When stannite Cu2CdSnSe4 (-1% uniaxial strain parallel to [100]) is calculated with BEEF-vdW, the volume is 26 Å3/atom. In the lab, unstrained Cu2CdSnSe4 (I-42m) shows a volume of 24.26 Å³/atom (diffraction).
We ran DFT-HSE06 on trigonal Ga2Al2NP3 (#156) (+1.5% uniaxial strain parallel to [0001]) and found that its volume is 18 Å3/atom.
We ran MACE-MPA-0 (machine-learned potential) on trigonal HfTi3Si2C6 (#156) (+2.4% uniaxial strain parallel to [11-20]) and found that its volume is 13 Å3/atom.
We ran BEEF-vdW on trigonal BaZn2Bi2 (#164) and found that its volume is 33 Å3/atom.
We ran DFT-PBEsol on Sn3Ge4S3Se4 (R3m) and found that its volume is 22 Å3/atom.
When orthorhombic In4Te3 (#58) ((100) biaxial strain, ε = -1.5%) is calculated with DFT-r2SCAN, the volume is 32 Å3/atom. Experiment gives unstrained In4Te3 (Pnnm) a volume of 31.62 Å³/atom (diffraction).
We ran DFT (LDA) on MgAl2Se4 (R-3m) and found that its volume is 23 Å3/atom.
We ran DFT-HSE06 on trigonal Nb2C (#164) ((10-10) biaxial strain, ε = +1.5%) and found that its volume is 14 Å3/atom.